Simulation summary

With DFT (r2SCAN), we obtain for silver gallium sulfide in I-42d (on the lattice of AgGaSe2) a calculated E_gap of 1.15 eV. In experiments on unstrained AgGaS2 (I-42d), the band gap is 2.65 eV.
Calculations on Na3Cu5O4 in Cm (on the lattice of In3Cu5O4) with DFT-PBEsol yield a calculated E_gap of 0.50 eV.
With hybrid DFT (HSE06), we obtain for carbon in Fd-3m (-1.5% biaxial strain in the (001) plane) a calculated E_gap of 5.13 eV. Experimentally, unstrained C (diamond, Fd-3m) has a band gap of 5.6 eV.
With hybrid DFT (HSE06), we obtain for barium titanate in Pm (+1.5% biaxial strain in the (001) plane) a calculated E_gap of 3.25 eV. In the lab, unstrained BaTiO3 (tetragonal, P4mm) shows a band gap of 3.3 eV.